Computed values

Compound; Symmetry; System; Method; Result; experiment
α-Ga₄GeO₈; -; -; HSE06@PBE; "theoretical largest spacing between adjacent energy levels near the Fermi level 4.082 eV; theoretical occupied-unoccupied gap 4.082 eV"; -
rutile (TiO₂); -; -; HSE; "theoretical largest spacing between adjacent energy levels near the Fermi level 3.315 eV; theoretical occupied-unoccupied gap 3.315 eV"; band gap = 3.0 eV (rutile)
GaAl₅As₄Sb₂; P1; -; HSE06@PBE; "theoretical largest spacing between adjacent energy levels near the Fermi level 1.456 eV; theoretical occupied-unoccupied gap 1.456 eV"; -
PbCdSSe; R3m; -; rev-vdW-DF2; "theoretical largest spacing between adjacent energy levels near the Fermi level 0.713 eV; theoretical occupied-unoccupied gap 0.713 eV"; -
ordered Sn₀.₅Ge₀.₅O₂; Cmmm; V_O× (next to 2 Ge and 1 Sn), 24-atom host supercell; HSE; "theoretical largest spacing between adjacent energy levels near the Fermi level 2.774 eV; theoretical occupied-unoccupied gap 2.774 eV"; -
SrCd2PAs; P4mm; Ag substituting for Cd, 12.5% Ag; GGA-PBEsol; "theoretical largest spacing between adjacent energy levels near the Fermi level 0.612 eV; theoretical occupied-unoccupied gap 0.000 eV"; -
CdZn₂O₃; Cmc2₁; Cdᵢ×, 24-atom host supercell; DFT-LDA; "theoretical largest spacing between adjacent energy levels near the Fermi level 0.273 eV; theoretical occupied-unoccupied gap 0.273 eV"; -
rutile MnF2; P42/mnm; -; PBE0; "theoretical largest spacing between adjacent energy levels near the Fermi level 5.579 eV; theoretical occupied-unoccupied gap 5.579 eV; maximum spin magnetic moment on a single atom 4.642 μB"; band gap = 9.0 eV (rutile), ordered moment = 5.04 μB (for Mn, the spin part alone, by magnetic x-ray diffraction)